Computed values

Sc2IrCo in P4/mmm by BLYP (remark: doubtful: it includes the strain energy of another functional's geometry) -> formation energy per atom -0.8 eV atom⁻¹
trigonal Pt2Hf2S3Se5 in P3m1 by r2SCAN+D3(BJ) -> cell volume per atom 22 Å3/atom
hexagonal AlCu6Pt in P-6m2 by r2SCAN (remark: doubtful) -> DOS near EF (about ±0.2 eV) 0.329 states/eV per atom
monoclinic GdRbSeS in P2/m, using the CsGdSeS cell parameters by r2SCAN -> magnetic moment per atom 1.8 Bohr magnetons per atom
n-decane (C10H22), external pressure of 1 GPa by rVV10 -> cell volume per atom 7 Å3/atom [expt.: C10H22 (P-1) at ambient pressure: volume = 7.93 Å³/atom (150 K, diffraction)]
URuGa5 in P4/mmm, +3.6% shear strain between [110] and [001] by HSE06 (remark: not the ground state) -> theoretical electronic band gap 0.0 eV
monoclinic Zr3Si2GeN8 in Cm, external pressure of 10 GPa by GW (G0W0 from PBEsol) -> theoretical min. direct gap 1.251 eV
monoclinic Ga3In5Te8 in Pm, +1% isotropic strain within the (001) plane by PBEsol -> unit-cell parameter a 4.447 Å, lattice parameter b 4.358 Å, lattice constant c 23.27 Å, volumetric mass density 6.642 g/cm^3, mean NN distance 2.802 Å, minimum first-shell coordination distance d_min of Te 2.700 Å
NbPdAg in I4mm, on the lattice of ZrPdAg by PBEsol -> theoretical electronic band gap 0.0 eV
Sr2LaTaO6 in C2/m, -3% biaxial strain in the (001) plane, other dimensions held by PBEsol -> theoretical electronic band gap 3.5 eV
orthorhombic YbCs2BrCl3 in Cmme by HSE06 (remark: 4f levels left out) -> theoretical electronic band gap 5.8 eV
Nb5Ni in Cmmm, -1% uniaxial strain along [001] by PBEsol -> DOS near EF (about ±0.2 eV) 0.988 states/eV per atom, energy relative to the unstrained structure 1.082 meV atom⁻¹, applied uniaxial stress (σ > 0 for tension) -1.826 GPa
orthorhombic PdMo in Pmma, +3% isotropic strain within the (100) plane by r2SCAN -> DOS near EF (about ±0.2 eV) 0.791 states/eV per atom, average electron speed at the Fermi level 3.692 10⁵ m/s, energy relative to the unstrained structure 35.17 meV atom⁻¹, mean in-plane stress (negative in compression) 11.57 GPa
rhombohedral Zn2Pb2SSe3 in R3m by HSE12s -> theoretical min. direct gap 1.655 eV
orthorhombic Bi3CdMg3Cs in Pmm2 by PBEsol -> polycrystalline transverse sound velocity 1.475 km/s, elastic Debye temperature θD 152.6 K
tetragonal Sn7Ir2Ca in I4/mmm by r2SCAN -> elastic tensor component C33 110.2 GPa, elastic tensor component C44 20.05 GPa, Voigt-Reuss-Hill Poisson ratio ν_VRH 0.352, polycrystalline longitudinal elastic wave velocity vl 3.631 km/s, polycrystalline transverse sound velocity 1.737 km/s, elastic Debye temperature θD 203.2 K
hexagonal PdCaO3 in P63/mmc, external pressure of 4 GPa by DD-r2SCANH -> theoretical electronic band gap 3.3 eV
Ta3Sc2S6 in R32 by r2SCAN -> cell volume per atom 18 Å3/atom
baddeleyite-type scandium oxyfluoride, -1% isotropic strain within the (001) plane by PET-OMat-S+D3(BJ) (machine-learned potential) -> energy relative to the unstrained structure 2.166 meV atom⁻¹, mean in-plane stress (negative in compression) -3.038 GPa
cubic GaIr2Sc in Fm-3m by LDA -> Voigt-Reuss-Hill Poisson ratio ν_VRH 0.304, polycrystalline longitudinal elastic wave velocity vl 5.090 km/s, polycrystalline transverse sound velocity 2.700 km/s, elastic Debye temperature θD 368.2 K
orthorhombic Ni2PtCo2Mn3 in Fmm2 by PBEsol (remark: doubtful) -> unit-cell parameter a 7.052 Å, lattice parameter b 7.119 Å, lattice constant c 7.301 Å, volumetric mass density 10.78 g/cm^3, mean NN distance 2.474 Å, minimum first-shell coordination distance d_min of Pt 2.506 Å
tetragonal AlNi2Mg in P4/mmm by PBEsol -> compression modulus 122 GPa
PtPd2Cu9 in P4/mmm by r2SCAN -> cell volume per atom 12 Å3/atom
trigonal SnTi2NbS8 in P3m1 by HSE06 -> DOS near EF (about ±0.4 eV) 0.213 states/eV per atom